Calculated properties

Calculations on Pb₂MgCdSn₂Se₆ (space group C2) with HSE06 hybrid DFT yield a calculated bandgap energy of 0.67 eV.

Calculations on Sr₂LaMn₂O₇ (space group I4mm) (spins ferromagnetic) with HSE06 hybrid DFT yield a calculated bandgap energy of 0.00 eV.

Calculations on Co₇Pd (space group P6̄m2) (+0.5% biaxial strain in the (10-10) plane) with TM yield a calculated bandgap energy of 0.00 eV.

With r2SCAN+D4, we obtain for C₁₆H₈N₂ (space group P1̄) (at 2 GPa) a calculated bandgap energy of 1.34 eV.

Calculations on Ca₂LuWO₆ (space group C2/m) with r2SCAN meta-GGA yield a calculated bandgap energy of 0.00 eV.

With DFT-LDA, we obtain for In₃PAsSb (space group Pm) (+1% biaxial strain in the (001) plane) a calculated bandgap energy of 0.00 eV.

With optB86b-vdW, we obtain for Hf2ReS3Se3 (space group Cm) a calculated bandgap energy of 0.00 eV.

Calculations on CaWSe4 (space group P2/c) with DFT (PBEsol) yield a calculated bandgap energy of 0.00 eV.

Calculations on La2Pt5Si2 (space group P4/mmm) (on the lattice of Y2Pt5Si2) with HSEsol yield a calculated bandgap energy of 0.00 eV.

With DFT-LDA, we obtain for TaRu4Ge3 (space group I4/mmm) a calculated bandgap energy of 0.00 eV.

Calculations on elemental phosphorus (space group R3̄m) with HSE06+D3 yield a calculated bandgap energy of 3.72 eV. Experiment gives P (black phosphorus) a band gap of 0.3 eV (multilayer).

Calculations on Sr₂IrAl₂ (space group C2/m) (on the lattice of Sr2IrGa2) with GAM yield a calculated bandgap energy of 0.00 eV.

With HSE06 hybrid DFT, we obtain for NaCoRhF₆ (space group P312) (on the lattice of AgCoRhF6) (remark: doubtful) a calculated bandgap energy of 3.76 eV.

With HSE06+D3(BJ), we obtain for CuNCO (space group R3̄) a calculated bandgap energy of 4.03 eV.

Calculations on cadmium metasilicate (space group R3̄) with DFT-LDA yield a calculated bandgap energy of 2.37 eV. Experiment gives CdSiO3 (P21/c) a band gap of 5.1 eV (powder, 10 K, synchrotron UV-VUV luminescence excitation edge).

Calculations on MoPd₃Si₅ (space group P3m1) (on the lattice of MoNi3Si5) with HSE06 hybrid DFT yield a calculated bandgap energy of 0.00 eV.